First-principles data

| formula | space group | system | theory | remark | result | experiment |
|---|---|---|---|---|---|---|
| triclinic HgLi2SSe3Si | P1 | ordering with P1 symmetry, 50% of pairs unlike | PBEsol | doubtful | hole mass (harmonic mean over directions) 0.755 m_e | - |
| L12 YPt3 | Pm-3m | - | r2SCAN | - | lowest optical phonon at the zone centre (negative if imaginary) 118.3 cm⁻¹ | - |
| tetragonal GeScY | I4/mmm | constrained to the YNbGe lattice | BEEF-vdW | - | density of states within about 0.2 eV of the Fermi level 1.354 states/eV per atom | - |
| orthorhombic MoTi3 | Immm | - | v2-sregTM | - | density of states within about 0.2 eV of the Fermi level 1.280 states/eV per atom; mean Fermi velocity 2.669 10⁵ m/s | - |
| rhombohedral GeMnO6Sc2 | R3 | - | BEEF-vdW | - | magnetic moment 0.5 μB/atom | - |
| tetragonal MnNi3 | I4/mmm | - | SevenNet-l3i5 (machine-learned potential) | - | volume 11 Å³/atom | MnNi3 (Pm-3m): volume 11.60 Å³/atom (diffraction) |
| tetragonal Ru2S7Sr3 | I4/mmm | - | PBEsol | - | density of states within about 0.4 eV of the Fermi level 0.800 states/eV per atom | - |
| monoclinic C3La2V2 | C2/m | - | SevenNet-l3i5 (machine-learned potential) | - | bulk modulus 106 GPa | - |
| cubic As3PPu4 | Pm-3m | - | HISS | doubtful: the cells may be in different spin or electronic states, so their differences needn't come from the stated change | magnetic moment 2.5 μB/atom | - |
| orthorhombic MgPPb2Sb | Cmc21 | - | PBEsol | doubtful: the gap is so narrow that the bands may be inverted | electron effective mass 0.34 m_e | - |
| tetragonal Bi2ClLaO4 | P4/mmm | ε_biax = +0.5% in the (001) plane | PBEsol+D3(BJ)-ATM | - | volume 17 Å³/atom | - |
| SrPbH6 | R-3 | - | PET-MAD-S 1.6 (machine-learned potential) | - | shear modulus (Hill average) 10.36 GPa; Young's modulus (Hill average) 28.14 GPa; elastic constant C11 69.02 GPa; elastic constant C12 17.69 GPa; elastic constant C13 7.08 GPa; elastic constant C33 97.14 GPa | - |
| Cu2CdSiS4 | Pmn21 | - | r2SCAN | - | volume 19 Å³/atom | volume 19.24 Å³/atom (diffraction) |
| AgRu | Pm-3m | - | vdW-DF2 | - | formation energy 0.8 eV/atom | - |
| trigonal Co2Ge3Ni5Si | P3m1 | - | PBEsol | - | lattice constant a 3.904 Å; lattice constant c 9.826 Å; density 8.416 g/cm³; mean distance to the nearest neighbour 2.318 Å | - |
| rhombohedral rhenium triboride | R-3m | ε_biax = +3% in the (0001) plane, all other strains zero | r2SCAN | doubtful | energy relative to the unstrained cell 32.82 meV/atom | - |